Computed values

Sc2InN3 (P-3m1, no. 164), Li_i^×, vs. pure elements, 48 atoms/cell by PET-OMat-S (machine-learned potential) => defect formation energy 2.27 eV
ordered PbHf0.5Zr0.5O3 (P4/mmm, no. 123) by MACE-MPA-0 (machine-learned potential) => bulk modulus 166 GPa
Pb2SnSe3 (P-3m1), (11-20) surface, 8.5 Å film by HSE06 => calculated smallest direct gap 1.388 eV [lab value: Pb2SnSe3 (alloy, Fm-3m): band gap 0.1 eV (film, doped, 2 K, infrared Landau-level magneto-spectroscopy)]
Se2S (C2, no. 5) by r2SCAN+rVV10 (remark: doubtful: it includes the strain energy of another functional's geometry) => energy of mixing from Se and S in the P3221 structure 26.83 meV/atom
IrPdGe(100) surface (P4/nmm, no. 129), film thickness 7.7 Å by PBEsol => calculated band gap 0.00 eV
ordered Si0.5Ge0.5 (P3m1, no. 156), V_Ge^×, calculated in a cell of 36 atoms by PBE (remark: doubtful) => net spin moment of the cell 0.500 μB, largest spin moment on one atom 0.193 μB
2H-MoTe2 (P63/mmc), sheet, 2 layers by r2SCAN+rVV10 (remark: doubtful) => hole mass (harmonic mean over directions) 0.623 m_e
BaTaSbO6 (P312), neutral Sb interstitial, 27-atom cell, from the pure elements by MACE-MPA-0 (machine-learned potential) => defect formation energy 2.32 eV
ZrAlB4 (Pmmm, no. 47) by LDA => density of states within about 0.4 eV of the Fermi level 0.168 states/eV per atom
In4Ga2TeSe5 (Cm, no. 8), two-dimensional structure, 1L nanosheet by PBE+D3(BJ) => energy of formation -0.38 eV per atom
MnTiP2 (P-3m1) by PBE => density of states within about 0.4 eV of the Fermi level 0.716 states/eV per atom, spin polarisation near the Fermi level -13.93 %, largest spin moment on one atom 2.245 μB
SiCO4(110) surface (C222_1, no. 20), film thickness 13.3 Å by PBE => ionization potential 8.50 eV
beta-tin Si (I4_1/amd, no. 141) by SCC-DFTB (tight binding) => volume 16.6 Å³ per atom [lab value: Si (Fd-3m): volume 20.02 Å³/atom (300 K, diffraction)]
ordered In0.5Ga0.5As0.5Sb0.5 (R3m, no. 160), Sn_As, ε_biaxial = +1.5%, strain plane (0001) in the ordered-cell basis, doping level 1/7 by PBEsol => density of states within about 0.4 eV of the Fermi level 0.158 states/eV per atom
WTiTeSe3, two-dimensional structure by PBE => calculated band gap 0.00 eV
TaNbC2 (R-3m), (11-20) surface, 9.5 Å film by RPBE => density of states within about 0.2 eV of the Fermi level 0.381 states/eV per atom
TaSnS2Se2 (Pm, no. 6), two-dimensional structure, number of layers: 2 by rev-vdW-DF2 (remark: doubtful) => work function 5.50 eV
Ti2PtNiSi2 (Pmn2_1, no. 31) by r²SCAN => lattice constant a 3.717 Å, lattice constant b 6.240 Å, lattice constant c 7.193 Å, density 8.075 g/cm³, mean distance to the nearest neighbour 2.432 Å, shortest distance between two atoms 2.347 Å
TaNbN (P31m, no. 157), B_N (site 2 of 2), 1 out of 9 by r²SCAN => lattice constant a 5.326 Å, lattice constant c 4.965 Å, mean distance from the doped site to its 6 nearest neighbours 2.198 Å, change in volume per atom 1.142 %
SnSiO4 (Cmmm), neutral O vacancy (4-fold site), 24-atom cell by PBEsol => mean outward shift of the defect site's first shell of neighbours -0.216 Å, largest shift of a host atom 0.824 Å
HfRu, (110) film, about 9 Å thick, with Al for the outermost Hf by PBE => work function 4.55 eV
LiGaCl4 (C2/m, no. 12), two-dimensional structure, number of layers: 3 by PBE+D3(BJ) => mean distance to the nearest neighbour 2.382 Å, height between the outermost atoms 14.45 Å, mean spacing of the layers 5.827 Å
Hf4C3N (R-3m, no. 166), Zr_Hf (next to 6 C), -0.5% biaxial strain in the (0001) plane (cubic {111}), 25% Zr substitution by PBE => lattice constant a 3.256 Å, lattice constant c 32.31 Å, mean distance from the doped site to its 6 nearest neighbours 2.343 Å, change in volume per atom 0.524 %
MgZnO2 (R-3m), (11-20) surface, 4.5 Å film by PBEsol => surface energy 2.01 J/m²
Mg3Au (P6_3/mmc, no. 194) by AM05 => density of states within about 0.2 eV of the Fermi level 0.309 states/eV per atom
ordered Mg0.25Cd0.25Zn0.5O (I-42m, no. 121) by PBE+U => calculated band gap 1.11 eV
ScGaO3 (R3c, no. 161) by PBEsol => volume 10.6 Å³ per atom
AuAgZn2 (Fm-3m, no. 225), V_Ag^×, calculated in a cell of 32 atoms by PBEsol => mean outward shift of the defect site's first shell of neighbours -0.137 Å, largest shift of a host atom 0.137 Å
HfTaC2 (P4/mmm), (110) surface, 4.5 Å film by PBE => density of states within about 0.2 eV of the Fermi level 0.266 states/eV per atom
CuZnSe2 (R3m, no. 160), Se_Cu^×, calculated in a cell of 28 atoms by PBEsol => density of states within about 0.4 eV of the Fermi level 0.373 states/eV per atom
MgAl5(010) surface (C2/m, no. 12), film thickness 7.3 Å by SevenNet-0 (machine-learned potential) => surface energy 0.68 J/m²
B6N5P (R3), neutral B vacancy (site 4 of 4), 48-atom cell, from the pure elements by PBEsol => defect formation energy 5.21 eV